DFT results

GeO2 [#40] was studied in DFT (r2SCAN) (remark: without LO-TO splitting), where its top zone-centre optical mode equals 958 cm-1. Measurements on GeO2 (rutile-type, P42/mnm) find a highest zone-centre phonon of 873 cm⁻¹ (300 K, micro-Raman spectroscopy). Within DFT (r2SCAN), AsAu2Cs3KP [#6] (remark: without LO-TO splitting) is found to have a top zone-centre optical mode of 290 cm-1. Within HSE06+D3, S2Te [#5] (+6.75% shear strain between [001] and [010]) (remark: without LO-TO splitting) is found to have a top zone-centre optical mode of 462 cm-1. O8Pb2Ti3 [#12] (+1.5% biaxial strain in the (010) plane) was studied in DFT (r2SCAN) (remark: without LO-TO splitting), where its top zone-centre optical mode equals 678 cm-1.